With r2SCAN+rVV10, we obtain for Cd2HgTe2Se in Cmc21 a volume of 32.6 Å³ per atom.

With r2SCAN, we obtain for magnesium hafnium manganese nitride (Mg15Hf48MnN16) in Fmm2 a volume of 17.7 Å³ per atom.

Calculations on calcium titanium tin selenide (Ca7TiSn4Se16) in C2/m with HSEsol yield a volume of 26.9 Å³ per atom.

Experiment gives Ag2Nb4O11 (Cc) a volume of 12.12 Å³/atom (diffraction). Calculations on silver niobium oxide (Ag2Nb4O11) in Cc with r2SCAN yield a volume of 12.2 Å³ per atom.

Calculations on Sc4SeS3 in Cmmm with LDA yield a volume of 17.2 Å³ per atom.

With r2SCAN, we obtain for Ca2MoO4 in Pbca a volume of 13.1 Å³ per atom.

With r2SCAN, we obtain for lead scandium oxide (PbSc2O2) in I4/mmm a volume of 17.5 Å³ per atom.

With r2SCAN, we obtain for gadolinium tungsten oxide (Gd2WO6) in P212121 a volume of 13.4 Å³ per atom.